{"compound": "FeNiTi2O6", "space_group": "R3, No. 146", "method": "GGA-PBEsol", "total magnetic moment per atom [Bohr magnetons per atom]": 0.60}
{"compound": "HfZrSe2Te2", "space_group": "P2/m, No. 10", "system": "neutral Zr monovacancy, 24-atom supercell, referenced to the pure elements", "method": "PBE+D3(BJ)", "defect formation energy [eV]": 5.00}
{"compound": "ferroelectric NaNO2", "system": "(0 1 0) slab, 8.1 Å thick film", "method": "GGA-PBEsol", "EA [eV]": 4.43}
{"compound": "monoclinic ZnWO4", "system": "(0 0 1) slab, 4.9 Å thick film", "method": "optB88-vdW", "remark": "doubtful: it includes the strain energy of another functional's geometry", "γ_surf [J/m2]": 0.91}
{"compound": "Pd", "method": "GGA-PBE", "cell volume per atom [Å³ per atom]": 15.3, "experiment": "volume = 14.71 Å³/atom (diffraction)"}
{"compound": "MoSi2C3", "space_group": "Imm2", "system": "(010) surface, 4.8 Å film", "method": "GGA-PBE", "workfunction [eV]": 5.29}
{"compound": "SiGe", "space_group": "C2/m, No. 12", "system": "neutral Ge monovacancy (site 2 of 3), 36-atom cell, Ge-rich growth conditions", "method": "WC", "remark": "doubtful: it includes the strain energy of another functional's geometry", "defect formation energy [eV]": 3.01}
{"compound": "CdHgSTe", "space_group": "R3m, No. 160", "system": "N on the S site, 1-in-7 replacement", "method": "GGA-PBEsol", "a-axis length [Å]": 4.287, "c [Å]": 21.59, "average distance from the dopant site to its 4 nearest neighbors [Å]": 2.191, "change in average atomic volume [%]": -3.477}
{"compound": "Ge3Si3N8", "space_group": "C2", "method": "GGA-PBE", "cell volume per atom [Å³ per atom]": 10.6}
{"compound": "Na2WO4", "space_group": "Fd-3m", "method": "GGA-PBE", "a-axis length [Å]": 9.249, "experiment": "a = 9.13 Å (spinel, 298 K)"}
{"compound": "YSc2InAlN5", "space_group": "Imm2", "system": "(010) surface, 9.2 Å film", "method": "HSE", "EA [eV]": 2.34}
{"compound": "Sr2F3Cl", "space_group": "R3m, No. 160", "method": "PET-MAD-S 1.6 (machine-learned potential)", "remark": "without LO-TO splitting", "highest optical phonon frequency at Γ [cm⁻¹]": 336}
{"compound": "WMoVS6", "space_group": "Cm, No. 8", "system": "freestanding sheet, thickness 1 layer", "method": "rev-vdW-DF2", "calculated bandgap [eV]": 0.00}
{"compound": "GaAl2N3", "space_group": "Cmc21, No. 36", "method": "revPBE+D3(BJ)", "remark": "doubtful: it includes the strain energy of another functional's geometry", "E_form [eV atom⁻¹]": -1.06}
{"compound": "PbCaTi2O6", "space_group": "I-42m, No. 121", "method": "GGA-PBE", "remark": "doubtful", "harmonic average of the effective mass of holes over crystal directions [mₑ]": 1.326}
{"compound": "HfZrS4", "space_group": "I-4m2", "system": "(100) surface, 10.1 Å film", "method": "r²SCAN", "γ_surf [J/m2]": 0.34}
{"compound": "Na4H3F", "space_group": "P4/mmm, No. 123", "system": "(1 1 0) slab, 11.8 Å thick film", "method": "GGA-PBEsol", "EA [eV]": 0.83}
{"compound": "InGa2Al3Te6", "system": "neutral Al on the Ga site in a sheet, calculated in a cell of 36 atoms", "method": "HSEsol", "remark": "doubtful", "EA [eV]": 3.25}
{"compound": "NbP", "space_group": "I41md", "system": "neutral Nb vacancy, 36-atom cell", "method": "GGA-PBE", "average outward relaxation of the first-neighbor shell around the defect [Å]": -0.023, "max. displacement of host atoms [Å]": 0.063}
{"compound": "W2Mo2TeS3Se4", "space_group": "Pm, No. 6", "method": "r2SCAN+D3(BJ)", "average distance between S and its 3 nearest neighbours [Å]": 2.406, "average distance between Te and its 3 nearest neighbours [Å]": 2.703}
{"compound": "TiSiO4", "space_group": "C2", "system": "Bi substituting for Ti, 1 in 6", "method": "r²SCAN", "remark": "doubtful: it includes the strain energy of another functional's geometry", "energy of substitution [eV]": 8.07}
{"compound": "Sn2S2SeTe", "space_group": "P3m1, No. 156", "system": "As on the S site (site 1 of 2), 12.5% As doping", "method": "revPBE+D3(BJ)", "DOS near EF (about ±0.4 eV) [states/eV per atom]": 0.325}
{"compound": "Fe4Sb3AsS4", "space_group": "P1, No. 1", "method": "GGA-PBEsol", "average distance between As and its 4 nearest neighbours [Å]": 2.479}
{"compound": "MgS", "system": "(001) film, about 10 Å thick", "method": "r²SCAN", "EA [eV]": 2.27}